- Ba8B12S7 [P4/mmm]: HSE06 computed direct gap Eg^dir 0.83 eV
- Li4TiO4 [Cmcm]: HSE06 computed direct gap Eg^dir 6.62 eV, volumetric mass density 2.61 g/cm3, energy relative to competing phases -13 meV per atom
- CsSe4S5 [P-1]: HSE06 computed direct gap Eg^dir 2.04 eV
- GaAl2Sb3 [Imm2]: r2SCAN+rVV10 computed direct gap Eg^dir 1.28 eV
- AgTiIO6 [P312]: HSE06 computed direct gap Eg^dir 2.23 eV
- Sr2Bi2O5 [P-3]: HSE06 computed direct gap Eg^dir 3.38 eV
- calcium ferrite-type CaAl2O4: HSE06 computed direct gap Eg^dir 6.75 eV
- CdZnO2 [Pmc21]: HSE06 computed direct gap Eg^dir 1.59 eV, computed band gap including spin-orbit coupling 1.58 eV, volumetric mass density 6.24 g/cm3, energy relative to competing phases 23 meV per atom
- Sc2Si2O7 [P-1]: HSE06 computed direct gap Eg^dir 5.97 eV
- Cu2MgGeSe4 [Pmn21]: HSE06 computed direct gap Eg^dir 1.33 eV
- GaAl2Ge2As3 [R3m]: r2SCAN computed direct gap Eg^dir 1.05 eV
- Sb3O4F7 [P21/m]: HSE06 computed direct gap Eg^dir 3.92 eV, computed band gap including spin-orbit coupling 3.76 eV
- Cu3Mg2AsO6 [C2/m]: HSE06 computed direct gap Eg^dir 2.49 eV, computed band gap including spin-orbit coupling 2.44 eV
- Hf3N4 [R-3m]: HSE06 computed direct gap Eg^dir 2.69 eV, computed band gap including spin-orbit coupling 2.36 eV [measured: Hf3N4 (I-43d): band gap = 1.8 eV (at an unstated temperature, by x-ray absorption and emission)]
- Si2O3 [R-3]: HSE06 computed direct gap Eg^dir 5.80 eV
- Ta2IrPtGaGe [R3m]: r2SCAN computed direct gap Eg^dir 1.19 eV
- Mg3In4Se9 [C2]: HSE06 computed direct gap Eg^dir 2.19 eV
- CsMg5H11 [P-421m]: HSE06 computed direct gap Eg^dir 3.85 eV
- Sr2ZrGeO6 [R-3]: HSE06 computed direct gap Eg^dir 6.06 eV, computed band gap including spin-orbit coupling 6.04 eV
- MoO3 [P63/m]: r2SCAN+U computed direct gap Eg^dir 3.43 eV [measured: MoO3 (orthorhombic alpha-MoO3, Pnma): smallest direct gap = 3.2 eV (nanostructure, diffuse reflectance spectroscopy)]
- LiY6Al3Se14 [P3]: HSE06 computed direct gap Eg^dir 2.90 eV, computed band gap including spin-orbit coupling 2.54 eV
- PbZn8Ge3O16 [P2]: HSE06 computed direct gap Eg^dir 2.97 eV, computed band gap including spin-orbit coupling 2.96 eV
- Gd8Lu4Al17Si3O45N3 [P1]: HSE06 computed direct gap Eg^dir 4.27 eV, computed band gap including spin-orbit coupling 4.25 eV
- WSeS [Pnnm]: HSE06 computed direct gap Eg^dir 1.78 eV [measured: WSeS (alloy, P63/mmc): optical gap = 1.77 eV (1 layer, micro-photoluminescence peak)]